{"compound": "BiO2", "space_group": "P42/mnm, tetragonal", "system": "at 4 GPa", "expt.": "BiO2 (P21/m) at ambient pressure: volume 23.80 Å³/atom (298 K, diffraction)", "method": "DFT-LDA", "mean atomic volume [Å³/atom]": 14.7}
{"compound": "LiZnSbS4", "space_group": "I-4, tetragonal", "system": "at 0.5 GPa", "method": "GGA-PBE", "mean atomic volume [Å³/atom]": 24.0}
{"compound": "α-Cs3Sb2Cl9", "space_group": "P321", "expt.": "volume 33.68 Å³/atom (diffraction)", "method": "SevenNet-0 (machine-learned potential)", "mean atomic volume [Å³/atom]": 36.9}
{"compound": "ZrGeSi2O8", "space_group": "P2/m, monoclinic", "method": "MACE-MPA-0+D3(BJ) (machine-learned potential)", "mean atomic volume [Å³/atom]": 9.5}
{"compound": "Heusler Co2MnSb", "space_group": "Fm-3m, cubic", "method": "MACE-MPA-0 (machine-learned potential)", "mean atomic volume [Å³/atom]": 13.5}
{"compound": "Al2B2N3As", "space_group": "Pmm2", "method": "r2SCAN+rVV10", "mean atomic volume [Å³/atom]": 9.9}
{"compound": "TaSi", "space_group": "Fm-3m, cubic", "method": "MACE-MPA-0 (machine-learned potential)", "mean atomic volume [Å³/atom]": 16.3}
{"compound": "Sr2Cu2SiGe", "space_group": "Pmm2", "system": "+1% biaxial strain in the (001) plane", "method": "GGA-PBEsol", "mean atomic volume [Å³/atom]": 22.7}